First-principles data

## RbNiAsF6 (space group P3, No. 143), on the lattice of RbNiSbF6
LDA results
net magnetic moment μ: 0.22 μB/atom

## La2CrCoO6 (space group R-3, No. 148)
PBEsol+U results
net magnetic moment μ: 0.70 μB/atom

## SrCuO6I (space group P312, No. 149), -0.75% uniaxial strain along [1-100]
HISS results
net magnetic moment μ: 0.22 μB/atom

## cobalt pyroarsenate (space group C2/m, No. 12), at 15 GPa
PBEsol0 results
net magnetic moment μ: 0.55 μB/atom

## MnCo (space group Pm-3m)
optB88-vdW+SOC results
net magnetic moment μ: 2.01 μB/atom

## manganese ditelluride (space group P6_3/mmc, No. 194)
vdW-DF2 results
remark: not the ground state
net magnetic moment μ: 1.01 μB/atom

## FePd2Cu (space group Fmmm, No. 69)
PBEsol results
net magnetic moment μ: 0.94 μB/atom

## TiMnGa2 (space group P4/mmm, No. 123)
optB88-vdW results
net magnetic moment μ: 0.59 μB/atom

## MgTi2Au3 (space group P4/mmm, No. 123)
HISS results
remark: doubtful
net magnetic moment μ: 0.36 μB/atom

## CoBi2O6 (space group P-31m, No. 162), +0.8% uniaxial strain along [0001]
LDA+U results
net magnetic moment μ: 0.34 μB/atom

## vanadium monoselenide (space group P6_3/mmc, No. 194), -1.6% biaxial strain in the (0001) plane
LDA+SOC results
remark: not the ground state
net magnetic moment μ: 1.12 μB/atom

## Na2MnSnS4 (space group I-4, No. 82)
r2SCAN+rVV10 results
remark: doubtful: it relaxed to a cell whose proportions differ from the given one's by over 8%
net magnetic moment μ: 0.00 μB/atom

## V2Pt2S6TeSe (space group Cm, No. 8)
MS1 results
net magnetic moment μ: 0.17 μB/atom

## Ni5PtCo2 (space group I4/mmm, No. 139)
OFR2 results
net magnetic moment μ: 0.91 μB/atom

## NiNbVO6 (space group P1, No. 1)
PBEsol results
net magnetic moment μ: 0.22 μB/atom

## Ni8AgAu (space group P2/m)
LDA results
net magnetic moment μ: 0.45 μB/atom

## Heusler MnFe2Si, +1.5% uniaxial strain along [001], other dimensions held
LDA results
net magnetic moment μ: 0.75 μB/atom
experiment: unstrained MnFe2Si (Fm-3m): saturation moment per atom = 0.625 μB (isothermal magnetization at 100 K)

## Mn3CdN (space group Pm-3m)
LDA results
remark: not the ground state
net magnetic moment μ: 0.73 μB/atom

## Sc3VO4Cl4 (space group Fmm2, No. 42)
LDA+U results
net magnetic moment μ: 0.17 μB/atom

## Pt2Fe5Pd (space group I4/mmm, No. 139)
TPSS results
net magnetic moment μ: 1.90 μB/atom

## CuC4N2H4Cl2 (space group C2/m), at 1.5 GPa
PBEsol+D3(BJ) results
net magnetic moment μ: 0.08 μB/atom

## TiIrAg2 (space group P4/mmm, No. 123)
rMS-RPBEl results
net magnetic moment μ: 0.20 μB/atom

## TiMn2Ga (space group Fm-3m, No. 225), on the lattice of WMn2Ga
r2SCAN+rVV10 results
remark: doubtful
net magnetic moment μ: 1.17 μB/atom

## MoNiCuAl (space group F-43m), on the lattice of TiNiCuAl
r2SCAN results
net magnetic moment μ: 0.39 μB/atom